formula & symmetry & system & method & remark & mean atomic volume [Å^3/atom] & expt. \\
\hline
HgZnSe2 & R3m & +2% biaxial strain in the (0001) plane & PET-OMat-S (machine-learned potential) & - & 27.8 & - \\
ferroelectric lithium niobate & - & - & PBEsol & - & 10.5 & volume 10.55 Å³/atom (diffraction) \\
Cu3As & I-43d & - & LDA & - & 13.0 & volume 13.91 Å³/atom (diffraction) \\
YInGaN3 & C2/m & at 3 GPa & MACE-MPA-0 (machine-learned potential) & - & 12.5 & - \\
tetragonal hafnium tin oxide HfSn$_3$O$_8$ & P$\bar{4}$m2 & - & SevenNet-0 (machine-learned potential) & - & 11.8 & - \\
Ge3Si & R3m & +1.2% biaxial strain in the (11-20) plane & GFN1-xTB (tight binding) & - & 24.1 & - \\
tetragonal indium gallium nitride InGa$_2$N$_3$ & I$\bar{4}$m2 & - & GFN1-xTB (tight binding) & - & 14.2 & - \\
HfNbCN & R3m & -1% uniaxial strain along [0001] & PBEsol & - & 11.2 & - \\
tetragonal In$_5$N$_2$P$_2$As & I$\bar{4}$m2 & +2% biaxial strain in the (001) plane & PET-OMAD-S (machine-learned potential) & - & 21.8 & - \\
cubic barium zirconate & Pm$\bar{3}$m & - & RPBE & - & 15.5 & volume 14.73 Å³/atom (diffraction) \\
orthorhombic intermetallic CaCoHg & Pmc2$_1$ & - & PBE & - & 23.7 & - \\
Nd2BiO2 & I4/mmm & - & PBEsol & - & 21.0 & - \\
hexagonal ordered Sn$_{0.5}$Ge$_{0.5}$ & P6$_3$mc & - & r2SCAN & - & 28.7 & - \\
trigonal Pb$_3$C$_2$Ge & P3m1 & at 1 GPa & PBEsol & - & 21.5 & - \\
cubic CaZrO3 & Pm-3m & - & PBEsol & - & 13.8 & volume 12.99 Å³/atom (diffraction) \\
Al3BiO6 & Cm & - & PBE & - & 12.1 & - \\
tetragonal ordered Ga$_{0.5}$Sc$_{0.5}$N & P$\bar{4}$m2 & - & LDA & - & 12.5 & - \\
monoclinic Hf$_2$SiC$_3$ & Cm & - & PET-OMat-S (machine-learned potential) & - & 12.2 & - \\
orthorhombic niobium molybdenum nitride Nb$_3$MoN$_4$ & Pmm2 & - & r2SCAN & - & 10.7 & - \\
trigonal PbGe$_5$C$_2$ & P3m1 & - & rev-vdW-DF2 & - & 20.8 & - \\
TaVSe5 & I4mm & - & r2SCAN & - & 36.8 & - \\
cubic LaSnAlTiO$_6$ & F$\bar{4}$3m & - & MACE-MPA-0 (machine-learned potential) & - & 11.7 & - \\
monoclinic scandium tantalum chloride ScTaCl$_8$ & P2 & - & PBE+D3(BJ) & doubtful & 26.6 & - \\
R8 silicon & R$\bar{3}$ & +1% biaxial strain in the (0001) plane & SCC-DFTB (tight binding) & - & 18.4 & unstrained Si (Fd-3m): volume 20.02 Å³/atom (298 K, diffraction) \\